Relaxed structures from a DFT study of Ni on W's site in WSe2 (P63/mmc)

They can include metastable forms and reference structures, such as a clean host or a free molecule. Learned potentials proposed many of the starting structures, and made any amorphous part.

A periodic cell (NiSe36W17, charge +1, net moment 3 μB), relaxed in HSE06 with forces of up to 0.24 eV/Å left:
54
Lattice="9.9001 0 0 4.95 8.5737 0 0 0 13.1509" pbc="T T T"
Se 4.951 0.941 1.601
Se 3.306 3.803 1.634
Se 6.644 3.796 1.646
Se 4.96 6.64 1.623
Se 8.276 6.687 1.577
Se 11.531 6.685 1.598
Se 1.603 0.943 1.702
Se 8.307 0.947 1.723
Se 9.907 3.824 1.694
W 3.346 1.894 3.273
W 6.561 1.867 3.289
Ni 9.595 2.101 3.315
W 4.966 4.741 3.283
W 11.584 4.819 3.286
W 8.268 4.85 3.289
W 6.634 7.531 3.273
W 13.182 7.535 3.285
W 9.887 7.632 3.283
Se 1.555 0.97 4.805
Se 8.284 0.938 4.87
Se 3.305 3.797 4.928
Se 6.639 3.799 4.928
Se 9.903 3.844 4.894
Se 4.966 6.642 4.937
Se 4.935 0.942 4.962
Se 8.266 6.7 4.985
Se 11.531 6.687 4.972
Se 3.302 1.9 8.218
Se 6.605 1.899 8.218
Se 9.906 1.901 8.218
Se 4.955 4.757 8.22
Se 8.256 4.759 8.219
Se 11.555 4.758 8.218
Se 6.604 7.619 8.218
Se 9.905 7.619 8.222
Se 13.206 7.617 8.219
W 1.658 0.954 9.869
W 4.959 0.956 9.869
W 8.261 0.954 9.868
W 3.31 3.809 9.869
W 6.612 3.809 9.868
W 9.91 3.81 9.868
W 4.961 6.67 9.869
W 8.258 6.67 9.869
W 11.562 6.669 9.868
Se 3.302 1.901 11.52
Se 6.607 1.9 11.52
Se 9.905 1.902 11.519
Se 4.956 4.757 11.517
Se 8.256 4.758 11.518
Se 11.555 4.758 11.518
Se 6.604 7.619 11.52
Se 9.906 7.617 11.516
Se 13.205 7.618 11.518

A periodic cell (NiSe36W17, charge +2), relaxed in DD-RSH-CAM with forces of up to 0.29 eV/Å left:
54
Lattice="9.9001 0 0 4.95 8.5737 0 0 0 13.1509" pbc="T T T"
Se 8.291 6.7 1.517
Se 4.972 0.929 1.577
Se 6.604 3.814 1.624
Se 4.957 6.662 1.62
Se 11.537 6.704 1.576
Se 1.651 0.915 1.737
Se 3.266 3.791 1.653
Se 9.868 3.839 1.726
Se 8.382 1.022 1.804
W 3.395 1.853 3.29
W 6.522 1.929 3.287
Ni 10.095 2.025 3.287
W 4.949 4.759 3.287
W 8.144 4.924 3.285
W 11.553 4.876 3.284
W 6.681 7.446 3.288
W 13.189 7.532 3.287
W 9.893 7.621 3.287
Se 1.65 0.913 4.843
Se 8.38 1.025 4.77
Se 9.871 3.84 4.841
Se 3.264 3.795 4.921
Se 6.605 3.816 4.95
Se 4.972 0.927 4.998
Se 4.955 6.662 4.953
Se 11.538 6.704 4.996
Se 8.295 6.693 5.057
Se 3.306 1.908 8.208
Se 6.611 1.909 8.208
Se 9.908 1.909 8.21
Se 4.954 4.765 8.212
Se 8.257 4.765 8.211
Se 11.559 4.766 8.209
Se 6.607 7.626 8.213
Se 9.912 7.629 8.215
Se 13.208 7.627 8.209
W 1.663 0.964 9.864
W 4.965 0.967 9.862
W 8.266 0.964 9.863
W 3.312 3.819 9.863
W 6.614 3.818 9.863
W 9.915 3.819 9.861
W 4.962 6.679 9.863
W 8.265 6.679 9.863
W 11.568 6.677 9.863
Se 3.307 1.91 11.517
Se 6.609 1.909 11.517
Se 9.908 1.91 11.515
Se 4.955 4.765 11.514
Se 8.259 4.766 11.513
Se 11.556 4.766 11.517
Se 6.606 7.626 11.514
Se 9.913 7.627 11.51
Se 13.209 7.628 11.517

A periodic cell (NiSe36W17, charge +2), relaxed in DD-RSH-CAM with forces of up to 0.31 eV/Å left:
54
Lattice="9.9001 0 0 4.95 8.5737 0 0 0 13.1509" pbc="T T T"
Se 8.298 6.701 1.547
Se 1.725 0.857 1.646
Se 4.971 0.938 1.592
Se 6.613 3.812 1.645
Se 9.871 3.953 1.629
Se 4.956 6.654 1.634
Se 11.546 6.708 1.589
Se 8.288 0.967 1.716
Se 3.252 3.779 1.685
Ni 10.02 1.994 3.186
W 3.376 1.825 3.308
W 6.538 1.904 3.298
W 4.952 4.756 3.295
W 8.188 4.919 3.288
W 11.52 4.878 3.298
W 6.681 7.479 3.28
W 13.179 7.547 3.292
W 9.913 7.635 3.293
Se 8.32 0.975 4.844
Se 1.717 0.874 4.914
Se 3.252 3.79 4.917
Se 6.621 3.813 4.941
Se 9.865 3.931 4.924
Se 4.96 6.662 4.946
Se 4.985 0.931 5.001
Se 8.289 6.707 5.034
Se 11.545 6.712 4.997
Se 3.309 1.908 8.213
Se 6.611 1.908 8.215
Se 9.911 1.911 8.213
Se 4.958 4.767 8.216
Se 8.259 4.768 8.213
Se 11.557 4.766 8.211
Se 6.608 7.625 8.215
Se 9.91 7.629 8.22
Se 13.212 7.628 8.213
W 1.665 0.962 9.864
W 4.965 0.967 9.865
W 8.27 0.965 9.863
W 3.314 3.82 9.862
W 6.617 3.82 9.863
W 9.915 3.823 9.862
W 4.966 6.681 9.864
W 8.263 6.677 9.863
W 11.568 6.677 9.861
Se 3.307 1.91 11.514
Se 6.613 1.91 11.513
Se 9.91 1.912 11.514
Se 4.958 4.766 11.51
Se 8.258 4.768 11.511
Se 11.56 4.768 11.511
Se 6.61 7.625 11.512
Se 9.912 7.624 11.506
Se 13.209 7.628 11.511

A periodic cell (NiSe36W17), relaxed in DD-RSH-CAM with forces of up to 0.23 eV/Å left:
54
Lattice="9.9001 0 0 4.95 8.5737 0 0 0 13.1509" pbc="T T T"
Se 1.808 0.811 1.457
Se 5.011 0.934 1.593
Se 3.276 3.806 1.636
Se 4.938 6.638 1.593
Se 8.335 6.615 1.579
Se 11.537 6.693 1.554
Se 6.651 3.791 1.685
Se 8.377 0.959 1.826
Se 9.947 3.748 1.811
W 3.343 1.861 3.21
W 6.63 7.544 3.159
W 6.551 1.861 3.33
W 4.942 4.758 3.284
W 8.266 4.851 3.341
W 11.601 4.905 3.319
W 13.14 7.483 3.318
W 9.925 7.621 3.28
Ni 9.434 2.194 3.504
Se 1.483 1.04 4.661
Se 3.28 3.757 4.905
Se 5 6.682 4.908
Se 4.892 0.939 4.953
Se 8.206 0.897 4.965
Se 6.599 3.816 4.955
Se 9.899 3.942 4.991
Se 8.223 6.757 4.954
Se 11.519 6.703 5.055
Se 3.303 1.898 8.207
Se 6.606 1.898 8.206
Se 9.911 1.898 8.205
Se 4.958 4.755 8.207
Se 8.256 4.759 8.207
Se 11.56 4.757 8.209
Se 6.607 7.619 8.208
Se 9.905 7.619 8.212
Se 13.21 7.615 8.209
W 1.663 0.952 9.868
W 4.962 0.956 9.863
W 8.265 0.953 9.86
W 3.313 3.808 9.863
W 6.614 3.807 9.861
W 9.913 3.808 9.859
W 4.964 6.665 9.862
W 8.26 6.667 9.863
W 11.564 6.668 9.862
Se 3.308 1.901 11.52
Se 6.611 1.898 11.518
Se 9.906 1.9 11.519
Se 4.96 4.754 11.517
Se 8.259 4.753 11.515
Se 11.556 4.756 11.515
Se 6.607 7.612 11.519
Se 9.908 7.617 11.514
Se 13.209 7.617 11.516

A periodic cell (NiSe36W17), relaxed in DD-RSH-CAM with forces of up to 0.16 eV/Å left:
54
Lattice="9.9001 0 0 4.95 8.5737 0 0 0 13.1509" pbc="T T T"
Se 1.791 0.847 1.515
Se 5.026 0.938 1.592
Se 3.278 3.813 1.621
Se 8.311 6.625 1.573
Se 4.94 6.664 1.605
Se 11.543 6.678 1.592
Se 8.311 0.933 1.719
Se 6.636 3.792 1.662
Se 9.916 3.806 1.728
W 3.338 1.849 3.197
W 6.666 7.566 3.196
W 6.559 1.881 3.321
W 4.948 4.757 3.269
W 8.252 4.827 3.321
W 11.547 4.845 3.295
W 9.911 7.621 3.269
W 13.152 7.559 3.282
Ni 9.641 2.081 3.552
Se 1.608 0.948 4.786
Se 4.898 0.943 4.935
Se 3.28 3.771 4.885
Se 6.591 3.818 4.948
Se 4.973 6.69 4.892
Se 8.243 6.723 4.949
Se 8.127 0.88 5.03
Se 9.9 3.999 5.048
Se 11.537 6.697 4.972
Se 3.302 1.901 8.211
Se 6.602 1.901 8.21
Se 9.906 1.899 8.207
Se 4.952 4.759 8.213
Se 8.251 4.761 8.211
Se 11.558 4.76 8.211
Se 6.603 7.618 8.212
Se 9.903 7.619 8.214
Se 13.206 7.615 8.213
W 1.66 0.953 9.867
W 4.958 0.956 9.866
W 8.26 0.954 9.862
W 3.309 3.81 9.867
W 6.609 3.811 9.865
W 9.909 3.811 9.86
W 4.959 6.669 9.867
W 8.257 6.669 9.866
W 11.561 6.669 9.866
Se 3.304 1.9 11.522
Se 6.607 1.901 11.518
Se 9.903 1.903 11.517
Se 4.955 4.757 11.519
Se 8.256 4.756 11.517
Se 11.551 4.758 11.518
Se 6.605 7.617 11.52
Se 9.905 7.618 11.516
Se 13.203 7.62 11.52

A periodic cell (NiSe36W17, charge -3, net moment 1 μB), relaxed in DD-RSH-CAM with forces of up to 0.12 eV/Å left:
54
Lattice="9.9001 0 0 4.95 8.5737 0 0 0 13.1509" pbc="T T T"
Se 4.961 0.926 1.529
Se 3.283 3.78 1.641
Se 6.618 3.8 1.633
Se 9.892 3.94 1.553
Se 4.958 6.671 1.641
Se 8.247 6.745 1.585
Se 11.568 6.736 1.579
Se 1.664 0.978 1.702
Se 8.233 0.991 1.707
W 8.256 4.874 3.218
W 11.546 4.862 3.225
W 3.433 1.823 3.283
W 6.459 1.853 3.285
W 4.951 4.747 3.269
W 6.628 7.572 3.301
W 13.178 7.557 3.302
W 9.906 7.658 3.27
Ni 9.9 1.649 3.5
Se 9.892 3.801 4.809
Se 3.259 3.796 4.874
Se 6.646 3.814 4.878
Se 4.96 6.637 4.942
Se 8.28 6.669 4.946
Se 1.764 0.896 4.989
Se 4.96 0.916 5.029
Se 8.138 0.902 4.995
Se 11.535 6.665 4.953
Se 3.301 1.904 8.206
Se 6.601 1.904 8.207
Se 9.9 1.908 8.204
Se 4.949 4.761 8.205
Se 8.252 4.76 8.206
Se 11.547 4.759 8.205
Se 6.597 7.618 8.205
Se 9.899 7.62 8.211
Se 13.2 7.622 8.202
W 1.655 0.955 9.862
W 4.954 0.959 9.867
W 8.256 0.956 9.863
W 3.303 3.812 9.866
W 6.604 3.814 9.866
W 9.904 3.817 9.869
W 4.952 6.67 9.865
W 8.25 6.669 9.866
W 11.558 6.669 9.865
Se 3.296 1.902 11.528
Se 6.605 1.902 11.527
Se 9.901 1.903 11.526
Se 4.95 4.762 11.527
Se 8.249 4.761 11.529
Se 11.549 4.761 11.529
Se 6.597 7.622 11.525
Se 9.902 7.617 11.521
Se 13.201 7.623 11.525

A periodic cell (NiSe36W17, charge -4), relaxed in DD-RSH-CAM with forces of up to 0.22 eV/Å left:
54
Lattice="9.9001 0 0 4.95 8.5737 0 0 0 13.1509" pbc="T T T"
Se 4.972 0.93 1.539
Se 6.604 3.821 1.642
Se 9.892 3.87 1.631
Se 8.276 6.683 1.61
Se 11.529 6.698 1.577
Se 1.663 0.953 1.705
Se 8.247 0.969 1.709
Se 3.26 3.791 1.667
Se 4.955 6.659 1.652
Ni 9.899 1.167 3.312
W 3.426 1.838 3.29
W 6.471 1.899 3.29
W 4.94 4.755 3.286
W 8.253 4.822 3.272
W 11.514 4.867 3.277
W 6.671 7.545 3.295
W 13.12 7.521 3.295
W 9.91 7.646 3.286
Se 1.682 0.935 4.897
Se 8.228 0.954 4.892
Se 3.254 3.795 4.902
Se 6.614 3.826 4.919
Se 9.894 3.821 4.883
Se 4.955 6.65 4.938
Se 4.969 0.928 5.038
Se 8.284 6.667 4.961
Se 11.521 6.682 4.996
Se 3.297 1.906 8.201
Se 6.602 1.902 8.201
Se 9.901 1.91 8.205
Se 4.949 4.762 8.196
Se 8.248 4.76 8.194
Se 11.543 4.76 8.194
Se 6.595 7.611 8.201
Se 9.901 7.619 8.207
Se 13.197 7.622 8.198
W 1.657 0.95 9.861
W 4.952 0.962 9.863
W 8.254 0.957 9.864
W 3.299 3.817 9.863
W 6.603 3.81 9.863
W 9.898 3.826 9.867
W 4.948 6.669 9.864
W 8.248 6.662 9.864
W 11.557 6.662 9.864
Se 3.297 1.907 11.525
Se 6.602 1.902 11.53
Se 9.903 1.907 11.523
Se 4.949 4.763 11.531
Se 8.243 4.76 11.534
Se 11.545 4.76 11.534
Se 6.596 7.616 11.525
Se 9.901 7.62 11.521
Se 13.197 7.623 11.526

A periodic cell (NiSe36W17, charge -4, net moment 2 μB), relaxed in DD-RSH-CAM with forces of up to 0.21 eV/Å left:
54
Lattice="9.9001 0 0 4.95 8.5737 0 0 0 13.1509" pbc="T T T"
Se 4.965 0.924 1.561
Se 3.278 3.782 1.646
Se 6.589 3.803 1.622
Se 9.892 3.91 1.562
Se 8.251 6.707 1.603
Se 11.557 6.715 1.571
Se 1.674 0.956 1.692
Se 8.231 0.97 1.698
Se 4.956 6.675 1.653
W 8.234 4.821 3.227
W 11.536 4.858 3.235
W 3.412 1.838 3.291
W 6.477 1.886 3.289
W 4.942 4.753 3.276
W 13.145 7.539 3.306
W 6.644 7.569 3.306
W 9.914 7.623 3.276
Ni 9.901 1.557 3.439
Se 9.891 3.757 4.793
Se 3.257 3.798 4.89
Se 6.618 3.821 4.903
Se 4.955 6.643 4.945
Se 8.28 6.638 4.941
Se 1.765 0.887 4.997
Se 4.966 0.913 5.009
Se 8.149 0.899 4.99
Se 11.527 6.649 4.977
Se 3.298 1.898 8.204
Se 6.602 1.894 8.203
Se 9.901 1.902 8.204
Se 4.949 4.756 8.201
Se 8.247 4.752 8.202
Se 11.545 4.752 8.2
Se 6.595 7.606 8.2
Se 9.901 7.614 8.209
Se 13.196 7.615 8.197
W 1.657 0.939 9.861
W 8.254 0.947 9.863
W 4.954 0.955 9.867
W 3.301 3.808 9.866
W 6.601 3.801 9.865
W 9.9 3.816 9.871
W 4.948 6.665 9.866
W 8.246 6.66 9.866
W 11.557 6.656 9.866
Se 3.295 1.896 11.529
Se 6.605 1.892 11.533
Se 9.902 1.897 11.524
Se 4.949 4.756 11.532
Se 8.242 4.754 11.533
Se 11.547 4.754 11.535
Se 6.596 7.612 11.529
Se 9.901 7.612 11.524
Se 13.196 7.618 11.529

A periodic cell (NiSe36W17, charge -4, net moment 2 μB), relaxed in DD-RSH-CAM with forces of up to 0.16 eV/Å left:
54
Lattice="9.9001 0 0 4.95 8.5737 0 0 0 13.1509" pbc="T T T"
Se 1.797 0.906 1.558
Se 4.967 0.93 1.561
Se 8.118 0.916 1.552
Se 8.284 6.649 1.636
Se 4.96 6.675 1.635
Se 11.531 6.663 1.604
Se 3.26 3.82 1.685
Se 6.614 3.844 1.658
Se 9.896 3.751 1.801
Ni 9.907 1.484 3.106
W 3.424 1.859 3.283
W 6.475 1.908 3.275
W 4.945 4.777 3.295
W 8.233 4.829 3.344
W 11.538 4.87 3.342
W 6.65 7.6 3.269
W 9.918 7.641 3.298
W 13.149 7.572 3.269
Se 1.697 0.98 4.891
Se 8.23 1.001 4.873
Se 3.286 3.805 4.928
Se 6.588 3.825 4.945
Se 4.958 6.702 4.923
Se 4.974 0.941 5.013
Se 9.893 3.919 5.015
Se 8.251 6.721 4.967
Se 11.565 6.734 5
Se 3.298 1.913 8.198
Se 6.603 1.91 8.195
Se 9.901 1.915 8.197
Se 4.95 4.774 8.19
Se 8.248 4.769 8.189
Se 11.546 4.769 8.185
Se 6.597 7.626 8.197
Se 9.902 7.629 8.2
Se 13.2 7.634 8.195
W 1.656 0.961 9.859
W 4.957 0.969 9.859
W 8.253 0.969 9.861
W 3.299 3.829 9.858
W 6.601 3.819 9.857
W 9.903 3.828 9.857
W 4.952 6.678 9.859
W 8.25 6.674 9.858
W 11.556 6.67 9.857
Se 3.3 1.916 11.518
Se 6.603 1.914 11.526
Se 9.902 1.915 11.52
Se 4.95 4.771 11.524
Se 8.245 4.767 11.522
Se 11.545 4.769 11.526
Se 6.6 7.626 11.521
Se 9.903 7.627 11.516
Se 13.198 7.631 11.52

A periodic cell (NiSe36W17, charge -2, net moment 4 μB), relaxed in DD-RSH-CAM with forces of up to 0.14 eV/Å left:
54
Lattice="9.9001 0 0 4.95 8.5737 0 0 0 13.1509" pbc="T T T"
Se 9.898 3.983 1.51
Se 4.95 0.946 1.579
Se 3.304 3.799 1.626
Se 6.619 3.798 1.629
Se 4.958 6.696 1.646
Se 11.572 6.74 1.585
Se 8.236 6.758 1.582
Se 1.647 0.992 1.713
Se 8.235 0.992 1.71
W 11.553 4.844 3.207
W 8.268 4.873 3.201
W 3.382 1.867 3.286
W 6.51 1.869 3.291
W 4.956 4.768 3.269
W 6.626 7.585 3.311
W 9.899 7.641 3.266
W 13.178 7.574 3.312
Ni 9.881 1.544 3.521
Se 9.899 3.78 4.764
Se 3.27 3.819 4.88
Se 6.655 3.822 4.877
Se 11.526 6.648 4.938
Se 4.959 6.651 4.95
Se 8.284 6.659 4.942
Se 1.786 0.889 5.025
Se 4.946 0.927 4.982
Se 8.101 0.886 5.039
Se 3.301 1.914 8.205
Se 6.599 1.913 8.204
Se 9.899 1.915 8.2
Se 4.949 4.768 8.205
Se 8.252 4.768 8.203
Se 11.546 4.767 8.202
Se 6.599 7.625 8.204
Se 9.9 7.627 8.208
Se 13.2 7.626 8.203
W 1.654 0.964 9.857
W 4.954 0.966 9.862
W 8.255 0.964 9.857
W 3.302 3.822 9.861
W 6.605 3.821 9.862
W 9.904 3.823 9.864
W 4.954 6.678 9.861
W 8.252 6.677 9.862
W 11.557 6.676 9.861
Se 3.296 1.91 11.519
Se 6.603 1.909 11.519
Se 9.9 1.911 11.518
Se 4.95 4.769 11.519
Se 8.25 4.769 11.522
Se 11.549 4.769 11.522
Se 6.598 7.631 11.517
Se 9.902 7.626 11.515
Se 13.201 7.63 11.517

A periodic cell (NiSe36W17, charge -2, net moment 4 μB), relaxed in DD-RSH-CAM with forces of up to 0.11 eV/Å left:
54
Lattice="9.9001 0 0 4.95 8.5737 0 0 0 13.1509" pbc="T T T"
Se 9.897 3.981 1.52
Se 4.964 0.945 1.576
Se 3.279 3.785 1.635
Se 6.611 3.798 1.631
Se 4.953 6.679 1.638
Se 8.235 6.754 1.581
Se 11.578 6.76 1.576
Se 1.653 0.975 1.697
Se 8.271 1.004 1.717
W 8.26 4.874 3.209
W 11.523 4.876 3.206
W 3.377 1.833 3.282
W 6.526 1.864 3.287
W 4.943 4.764 3.267
W 6.609 7.568 3.309
W 9.906 7.644 3.265
W 13.191 7.573 3.309
Ni 9.911 1.594 3.527
Se 9.893 3.815 4.795
Se 3.244 3.804 4.865
Se 6.642 3.82 4.874
Se 8.279 6.665 4.942
Se 11.534 6.668 4.948
Se 1.782 0.876 5.027
Se 4.962 0.93 4.979
Se 8.136 0.895 5.03
Se 4.953 6.635 4.953
Se 3.301 1.913 8.204
Se 6.599 1.912 8.204
Se 9.9 1.915 8.2
Se 4.948 4.766 8.204
Se 8.25 4.767 8.203
Se 11.546 4.767 8.202
Se 6.598 7.624 8.204
Se 9.898 7.627 8.208
Se 13.2 7.626 8.202
W 1.653 0.963 9.857
W 4.954 0.965 9.862
W 8.256 0.964 9.857
W 3.302 3.821 9.862
W 6.604 3.82 9.862
W 9.903 3.823 9.864
W 4.953 6.676 9.861
W 8.251 6.676 9.862
W 11.556 6.676 9.861
Se 3.296 1.908 11.519
Se 6.604 1.908 11.519
Se 9.9 1.91 11.518
Se 4.948 4.767 11.519
Se 8.249 4.768 11.521
Se 11.548 4.769 11.522
Se 6.597 7.63 11.517
Se 9.9 7.625 11.515
Se 13.201 7.63 11.516

A periodic cell (NiSe36W17, net moment 2 μB), relaxed in DD-RSH-CAM with forces of up to 0.12 eV/Å left:
54
Lattice="9.9001 0 0 4.95 8.5737 0 0 0 13.1509" pbc="T T T"
Se 1.792 0.832 1.562
Se 4.968 0.939 1.62
Se 8.175 0.917 1.565
Se 4.944 6.65 1.63
Se 8.299 6.655 1.586
Se 11.532 6.661 1.636
Se 3.216 3.783 1.715
Se 6.592 3.828 1.661
Se 9.865 3.876 1.707
Ni 9.967 1.761 3.006
W 3.354 1.817 3.31
W 6.554 1.91 3.286
W 4.925 4.756 3.306
W 8.187 4.874 3.331
W 6.669 7.517 3.264
W 9.906 7.627 3.304
W 13.182 7.602 3.266
W 11.49 4.855 3.373
Se 8.327 1.036 4.839
Se 1.703 0.901 4.898
Se 3.255 3.776 4.949
Se 4.948 6.692 4.926
Se 4.989 0.945 4.976
Se 6.587 3.81 4.958
Se 9.875 3.976 5.013
Se 8.263 6.713 5.027
Se 11.575 6.755 4.984
Se 3.296 1.904 8.204
Se 6.601 1.906 8.205
Se 9.9 1.907 8.207
Se 4.945 4.765 8.205
Se 8.247 4.764 8.204
Se 11.546 4.766 8.201
Se 6.596 7.625 8.208
Se 9.9 7.626 8.209
Se 13.199 7.628 8.205
W 1.654 0.959 9.863
W 4.954 0.963 9.858
W 8.255 0.961 9.862
W 3.3 3.816 9.856
W 6.601 3.817 9.858
W 9.903 3.818 9.858
W 4.951 6.674 9.858
W 8.252 6.674 9.858
W 11.556 6.674 9.858
Se 3.3 1.909 11.514
Se 6.598 1.909 11.513
Se 9.899 1.91 11.517
Se 4.944 4.762 11.511
Se 8.248 4.763 11.511
Se 11.548 4.765 11.512
Se 6.597 7.619 11.512
Se 9.9 7.622 11.509
Se 13.198 7.622 11.514

A periodic cell (NiSe36W17, net moment 4 μB), relaxed in DD-RSH-CAM with forces of up to 0.17 eV/Å left:
54
Lattice="9.9001 0 0 4.95 8.5737 0 0 0 13.1509" pbc="T T T"
Se 4.953 0.945 1.603
Se 3.3 3.812 1.626
Se 6.613 3.81 1.624
Se 9.88 3.873 1.629
Se 4.958 6.711 1.638
Se 8.273 6.692 1.564
Se 11.54 6.682 1.59
Se 1.68 0.929 1.669
Se 8.231 0.949 1.662
W 3.346 1.887 3.273
W 6.541 1.892 3.278
W 4.956 4.777 3.268
W 11.553 4.813 3.258
W 8.237 4.852 3.26
W 6.69 7.573 3.283
W 9.898 7.613 3.271
W 13.139 7.587 3.276
Ni 9.9 1.86 3.451
Se 4.947 0.94 4.944
Se 3.295 3.818 4.907
Se 6.616 3.816 4.912
Se 9.885 3.867 4.907
Se 4.954 6.701 4.914
Se 11.532 6.661 4.945
Se 1.744 0.88 4.963
Se 8.156 0.905 4.967
Se 8.289 6.668 4.973
Se 3.3 1.907 8.207
Se 6.598 1.906 8.207
Se 9.899 1.905 8.203
Se 4.949 4.764 8.208
Se 8.248 4.763 8.207
Se 11.549 4.762 8.205
Se 6.599 7.62 8.208
Se 9.9 7.622 8.21
Se 13.199 7.62 8.207
W 1.654 0.958 9.859
W 4.954 0.961 9.862
W 8.254 0.958 9.859
W 3.303 3.815 9.861
W 6.604 3.815 9.861
W 9.904 3.815 9.858
W 4.954 6.674 9.863
W 8.253 6.672 9.862
W 11.557 6.672 9.861
Se 3.297 1.905 11.515
Se 6.601 1.904 11.515
Se 9.899 1.905 11.513
Se 4.949 4.763 11.514
Se 8.251 4.761 11.514
Se 11.548 4.762 11.514
Se 6.599 7.624 11.515
Se 9.901 7.621 11.511
Se 13.198 7.624 11.515

A periodic cell (NiSe36W17, charge -3, net moment 3 μB), relaxed in DD-RSH-CAM:
54
Lattice="9.9001 0 0 4.95 8.5737 0 0 0 13.1509" pbc="T T T"
Se 4.95 0.936 1.529
Se 9.899 3.969 1.522
Se 3.296 3.793 1.634
Se 6.624 3.797 1.637
Se 4.959 6.683 1.644
Se 8.235 6.766 1.584
Se 11.573 6.753 1.584
Se 1.654 1 1.708
Se 8.232 1.003 1.719
W 8.274 4.885 3.204
W 11.551 4.859 3.21
W 3.433 1.843 3.288
W 6.454 1.843 3.29
W 4.953 4.76 3.269
W 6.62 7.584 3.31
W 13.182 7.57 3.312
W 9.897 7.667 3.269
Ni 9.888 1.536 3.502
Se 9.9 3.78 4.768
Se 3.261 3.812 4.874
Se 6.66 3.818 4.867
Se 8.28 6.67 4.944
Se 11.529 6.66 4.943
Se 1.779 0.902 5.014
Se 4.948 0.92 5.031
Se 8.11 0.898 5.022
Se 4.961 6.64 4.951
Se 3.3 1.912 8.203
Se 6.6 1.912 8.203
Se 9.9 1.916 8.199
Se 4.949 4.768 8.2
Se 8.252 4.768 8.202
Se 11.546 4.767 8.2
Se 6.597 7.626 8.2
Se 9.899 7.628 8.206
Se 13.2 7.629 8.198
W 1.654 0.963 9.857
W 4.954 0.966 9.863
W 8.256 0.964 9.858
W 3.303 3.821 9.861
W 6.604 3.822 9.861
W 9.904 3.825 9.866
W 4.952 6.677 9.861
W 8.25 6.678 9.862
W 11.558 6.676 9.86
Se 3.296 1.91 11.523
Se 6.605 1.909 11.523
Se 9.901 1.911 11.522
Se 4.951 4.769 11.523
Se 8.248 4.769 11.525
Se 11.549 4.77 11.525
Se 6.596 7.63 11.52
Se 9.902 7.625 11.517
Se 13.201 7.631 11.519

A periodic cell (NiSe36W17, charge -1, net moment 3 μB), relaxed in DD-RSH-CAM:
54
Lattice="9.9001 0 0 4.95 8.5737 0 0 0 13.1509" pbc="T T T"
Se 4.959 0.938 1.591
Se 3.282 3.803 1.633
Se 6.615 3.807 1.633
Se 9.888 3.891 1.637
Se 4.954 6.695 1.637
Se 8.278 6.694 1.555
Se 11.543 6.702 1.581
Se 1.693 0.909 1.651
Se 8.259 0.965 1.696
W 3.36 1.868 3.263
W 6.533 1.887 3.277
W 4.948 4.77 3.27
W 8.222 4.879 3.268
W 11.543 4.85 3.254
W 6.679 7.534 3.28
W 9.895 7.616 3.272
W 13.148 7.564 3.286
Ni 9.915 1.885 3.486
Se 1.728 0.881 4.939
Se 3.272 3.801 4.889
Se 6.614 3.811 4.908
Se 9.881 3.897 4.919
Se 4.958 6.678 4.922
Se 4.948 0.939 4.952
Se 8.183 0.908 4.952
Se 8.285 6.682 4.986
Se 11.53 6.671 4.961
Se 3.299 1.906 8.203
Se 6.599 1.905 8.203
Se 9.9 1.906 8.2
Se 4.947 4.762 8.205
Se 8.248 4.762 8.204
Se 11.549 4.762 8.203
Se 6.598 7.621 8.204
Se 9.899 7.623 8.208
Se 13.199 7.621 8.203
W 1.654 0.957 9.858
W 4.954 0.961 9.86
W 8.255 0.958 9.857
W 3.302 3.814 9.86
W 6.604 3.814 9.86
W 9.904 3.815 9.858
W 4.953 6.673 9.859
W 8.252 6.671 9.86
W 11.557 6.671 9.859
Se 3.296 1.904 11.517
Se 6.602 1.903 11.516
Se 9.899 1.905 11.514
Se 4.948 4.762 11.514
Se 8.25 4.761 11.514
Se 11.548 4.761 11.516
Se 6.598 7.622 11.514
Se 9.901 7.621 11.51
Se 13.2 7.623 11.514

A periodic cell (NiSe36W17, charge -1, net moment 5 μB), relaxed in DD-RSH-CAM with forces of up to 0.21 eV/Å left:
54
Lattice="9.9001 0 0 4.95 8.5737 0 0 0 13.1509" pbc="T T T"
Se 1.669 0.904 1.641
Se 4.951 0.94 1.6
Se 8.233 0.968 1.649
Se 6.612 3.812 1.643
Se 9.91 3.863 1.638
Se 4.95 6.68 1.647
Se 8.274 6.678 1.599
Se 11.546 6.698 1.601
Se 3.277 3.799 1.652
W 3.353 1.861 3.287
W 6.545 1.881 3.274
Ni 9.926 1.926 3.317
W 4.942 4.756 3.282
W 8.244 4.834 3.287
W 11.537 4.835 3.278
W 6.655 7.579 3.281
W 9.906 7.627 3.283
W 13.152 7.583 3.289
Se 1.701 0.933 4.938
Se 8.247 0.923 4.924
Se 3.278 3.801 4.913
Se 6.611 3.805 4.917
Se 9.869 3.874 4.941
Se 4.954 6.675 4.922
Se 4.97 0.94 4.963
Se 8.268 6.691 4.966
Se 11.538 6.681 4.965
Se 3.298 1.904 8.203
Se 6.6 1.903 8.203
Se 9.899 1.905 8.204
Se 4.948 4.762 8.204
Se 8.249 4.761 8.204
Se 11.548 4.761 8.203
Se 6.598 7.621 8.204
Se 9.899 7.621 8.208
Se 13.2 7.622 8.202
W 1.654 0.956 9.858
W 4.954 0.959 9.859
W 8.254 0.957 9.859
W 3.302 3.813 9.859
W 6.604 3.813 9.859
W 9.903 3.815 9.859
W 4.953 6.673 9.859
W 8.251 6.671 9.859
W 11.556 6.671 9.858
Se 3.297 1.904 11.515
Se 6.601 1.903 11.515
Se 9.899 1.904 11.514
Se 4.948 4.761 11.513
Se 8.249 4.761 11.514
Se 11.548 4.761 11.514
Se 6.598 7.621 11.514
Se 9.899 7.62 11.51
Se 13.199 7.622 11.514
